{"formula": "ordered GaP0.8Sb0.2", "sg": "Cm", "xc": "GFN1-xTB (tight binding)", "transverse elastic wave velocity in the polycrystal [km/s]": 2.893, "elastic-constant Debye temperature TD [K]": 334.5}
{"formula": "Sr4NBiO", "sg": "I4mm", "xc": "LDA", "mean atomic volume [Å^3/atom]": 25.7}
{"formula": "ordered Sn0.25Si0.75", "sg": "Cmcm", "xc": "PBEsol", "transverse elastic wave velocity in the polycrystal [km/s]": 3.578, "elastic-constant Debye temperature TD [K]": 414.1}
{"formula": "Rh3Si", "sg": "I4/mcm", "xc": "PET-OMAD-S (machine-learned potential)", "min. optical phonon freq. at Γ (imag. as negative) [cm⁻¹]": 61.84}
{"formula": "CdCs2S2", "sg": "Ibam", "case": "+1.6% biaxial strain in the (010) plane, other dimensions held", "xc": "PBEsol", "min. optical phonon freq. at Γ (imag. as negative) [cm⁻¹]": 36.64, "mean clamped-ion dielectric constant": 4.146, "orientationally averaged refractive index in the long-wavelength limit": 2.036}
{"formula": "Li2NaSbBr6", "sg": "R-3", "xc": "PBEsol", "elastic-constant Debye temperature TD [K]": 158.7}
{"formula": "ZrIrAuAl", "sg": "F-43m", "xc": "HSE12s", "DOS near EF (about ±0.2 eV) [states/eV per atom]": 0.465, "average vF [10⁵ m/s]": 5.769}
{"formula": "zinc indium selenide (ZnIn2Se4)", "sg": "P-42m", "xc": "r²SCAN+D4", "mean atomic volume [Å^3/atom]": 27.0, "expt.": "ZnIn2Se4 (I-4): volume = 26.60 Å³/atom (diffraction)"}